Calculated properties

formula; symmetry; system; method; calculated band-gap energy [eV]; experiment
B1 LiCl; -; under uniaxial strain of -1.6% in the [001] direction; LDA (VWN); 6.3; unstrained LiCl (Fm-3m): band gap = 9.4 eV
SnSi2O6; C2; with the lattice vectors of GeSi2O6; HSE03; 5.0; -
SnZrBa2O6; P4/mmm; P4/mmm ordered phase, 67% dissimilar pairs; HSE03; 4.4; BaZr0.5Sn0.5O3 (alloy, Pm-3m): band gap = 4.2 eV (UV-vis diffuse reflectance at room temperature)
Li7VO6; R3; -; PBEsol; 1.8; -
Al2SeS; -; freestanding sheet; HSE06@PBE; 2.8; -
PdTe2; -; freestanding sheet, biaxially strained in plane by +2%; LDA+SOC; 1.0; -
B2 ScMg; -; +1.6% axial strain along [110] at fixed cross-section; r2SCAN; 0.0; -
TlSc2P3; P-6m2; -; PBEsol; 0.0; -
Ga2Al2P2AsSb; Cm; under biaxial strain of -1% in the (100) plane; HSE06@PBE; 1.3; -
Al2GaScN4; P3m1; -; GW (G0W0@PBE); 4.2; -
MgTe; P63mc; +2% uniaxial strain along [11-20]; PBE; 2.4; unstrained MgTe (phase not stated): band gap = 3.49 eV
MgSeO4; Cmcm; -; HSE06; 5.0; -